ScAlO3 (scandium aluminate) (R3c) / r2SCAN meta-GGA / calculated band gap: 5.27 eV
VSr2O4F (C2/c) / r2SCAN meta-GGA / calculated band gap: 4.38 eV
MgLi5SbTe2 (Imm2) / HSE06 hybrid DFT / calculated band gap: 2.34 eV
SnSi (C2/c), no spin / r2SCAN+rVV10 / calculated band gap: 0.00 eV
Be3SiO4 (C222) / HSE06 hybrid DFT / calculated band gap: 2.75 eV
GeSe (P63mc) / optB86b-vdW / calculated band gap: 0.00 eV; vs experiment: GeSe (Pnma): band gap 1.13 eV (single crystal, room-temperature absorption)
AlCoNa2O4 (R-3m) / HSE06 hybrid DFT / calculated band gap: 4.38 eV
YScTiO5 (Pbam) / r2SCAN meta-GGA / calculated band gap: 3.15 eV
Ni2Al2O5 (P21/m) / r2SCAN+U / calculated band gap: 3.40 eV
BiNiLa (P63/mmc) / r2SCAN meta-GGA / calculated band gap: 0.00 eV
GdAsO3 (P63/mmc) / HSE06 hybrid DFT / calculated band gap: 2.23 eV
Zn2MgO3 (I4/mmm) / r2SCAN meta-GGA / calculated band gap: 2.27 eV; vs experiment: Zn2MgO3 (alloy, P63mc): band gap 3.99 eV (film, optical transmission)
AlO4N (F-43m) / HSE06 hybrid DFT / calculated band gap: 2.55 eV
NbHf2Co2N5 (P-3m1) / r2SCAN meta-GGA / calculated band gap: 0.00 eV
ZnCsSb (P63/mmc) / DD-r2SCANH with spin-orbit coupling / calculated band gap: 1.06 eV
Mo2O3 (molybdenum(III) oxide) (R-3c) / r2SCAN+U / calculated band gap: 3.40 eV